DFT results

PET-OMAD-S (machine-learned potential) gives Cs4WTeO6 in P3, No. 143 (remark: without LO-TO splitting) a maximum zone-center phonon frequency (no LO-TO splitting) of 883 cm⁻¹.
PET-OMAD-S (machine-learned potential) predicts that ZrSi3Ge4 in Pmm2, No. 25 has a lowest q = 0 optical phonon frequency ν_opt (minus sign if imaginary) of -40.99 cm⁻¹.
GW (G0W0 from PBE) predicts that t-zirconia (+2% uniaxial strain along [001], other dimensions held) has a calculated smallest valence-to-conduction band gap at the same k-point of 5.702 eV. In the lab, ZrO2 (tetragonal, P42/nmc) shows a smallest direct gap of 5.87 eV (film, nanostructure, 5 nm layers in Al2O3 nanolaminate, Al2O3 absorption subtracted, optical transmission and reflection).
PBEsol predicts that a sheet of lead(II) oxide (PbO) (+1.5% biaxial strain in its plane) has a CBM depth below vacuum of 2.17 eV.
PET-OMat-S (machine-learned potential) predicts that cubic SrIrO3 has a cell volume per atom of 12.9 A^3/atom.
r²SCAN gives rock-salt VC in Fm-3m a bulk modulus B of 322 GPa.
PBEsol predicts that Ge3Si in P63mc, No. 186 (+4.5% shear strain between [0001] and [1-100]) (remark: without LO-TO splitting) has a maximum zone-center phonon frequency (no LO-TO splitting) of 394 cm⁻¹.
PBE+D3(BJ) predicts that Cd2AsCl in P3m1 (remark: doubtful: the k-mesh, or the interpolation on it, may be too coarse) has an elastic stiffness c11 of 52.96 GPa and an elastic stiffness c12 of 53.14 GPa.
SevenNet-0 (machine-learned potential) gives NaAgO in F-43m, No. 216 a cell volume per atom of 15.5 A^3/atom. In the lab, NaAgO (I-4m2) shows a volume of 17.37 Å³/atom (diffraction).
PET-OMat-S (machine-learned potential) gives Cu2CoSnSe4 in Fmm2 (+0.75% shear strain between [100] and [010]) a strain energy per atom of 0.065 meV atom⁻¹ and a tangential stress of 0.109 GPa.
r²SCAN predicts that MgHgZn2Te4 in P-4m2 has a hole eff. mass (directional harmonic avg.) of 0.240 m_e.
PBE+D3(BJ) gives HfZrNbS6 in P3m1, No. 156 (+2.4% biaxial strain in the (0001) plane) a calculated bandgap of 0.00 eV.
LDA gives B2 GdCd (on the lattice of TmCd) a density of states within about 0.2 eV of the Fermi energy of 1.376 states/eV per atom, an average electron speed at the Fermi level of 2.468 10⁵ m/s, a spin polarisation in the vicinity of the Fermi level of 4.00 % and a highest spin moment of any atom of 7.062 μ_B.
r2SCAN+rVV10 predicts that NiNbS4 in P-6m2, No. 187 has a cell volume per atom of 18.3 A^3/atom.
rigid-ion Morse (force field) predicts that Sr2TiZrO6 in P4/mmm, No. 123 has a cell volume per atom of 13.2 A^3/atom.
GFN1-xTB (tight binding) predicts that hcp copper in P63/mmc, No. 194 (+3% biaxial strain in the (11-20) plane, other dimensions held) (remark: without LO-TO splitting) has a maximum zone-center phonon frequency (no LO-TO splitting) of 114 cm⁻¹.